Computed values

With AM05, we obtain for SrCaFe2O4 in I4/mmm (remark: doubtful: it includes the strain energy of another functional's geometry) an energy of formation of -1.99 eV/atom.

With PBEsol, we obtain for Pt5Co in C2/m an energy of formation of -0.04 eV/atom.

With PBEsol, we obtain for PdAu in Imma an energy of formation of -0.07 eV/atom.

Calculations on ScSb in P2_13 with PET-OMat-S (machine-learned potential) yield an energy of formation of -0.79 eV/atom. When ScSb (Fm-3m) is measured, the formation enthalpy is -224 kJ/mol (298 K, direct synthesis calorimetry).

Calculations on LiMgRh8Zn2Ga4 in I4/mmm with MACE-MPA-0 (machine-learned potential) yield an energy of formation of -0.61 eV/atom.

Calculations on ordered GaSbSe1.5Te1.5 in Imm2 with PET-MAD-S 1.6 (machine-learned potential) (remark: doubtful: it relaxed to a cell whose proportions differ from the given one's by over 8%) yield an energy of formation of -0.09 eV/atom.

Calculations on ScLuP2 in R-3m with OFR2 yield an energy of formation of -1.65 eV/atom.

Calculations on IrCo3Mo4 in Pmm2 with SCAN+rVV10 (remark: doubtful: it includes the strain energy of another functional's geometry) yield an energy of formation of 0.02 eV/atom.

With rev-vdW-DF2, we obtain for GePbC in P-3m1 an energy of formation of 0.87 eV/atom.

Calculations on Hg2Cd5Se7 in R3m with AM05 (remark: doubtful: it includes the strain energy of another functional's geometry) yield an energy of formation of -0.49 eV/atom.

With PBEsol, we obtain for Cs2GeCl5Br in I4mm an energy of formation of -1.48 eV/atom.

Calculations on LiCuS in Pnma with r2SCAN (remark: doubtful: it includes the strain energy of another functional's geometry) yield an energy of formation of -0.81 eV/atom.

Calculations on BaAl4O7 in C2/c with MACE-MPA-0 (machine-learned potential) yield an energy of formation of -3.20 eV/atom.

Calculations on SrB2O3F2 in P31m with SevenNet-0 (machine-learned potential) yield an energy of formation of -2.97 eV/atom.

With r2SCAN, we obtain for Al3NiPt2Zr2Hf in Cm an energy of formation of -0.99 eV/atom.

Calculations on ordered Ga0.25Sc0.25In0.5N in I-4m2 with RPA@r²SCAN yield an energy of formation of -0.43 eV/atom.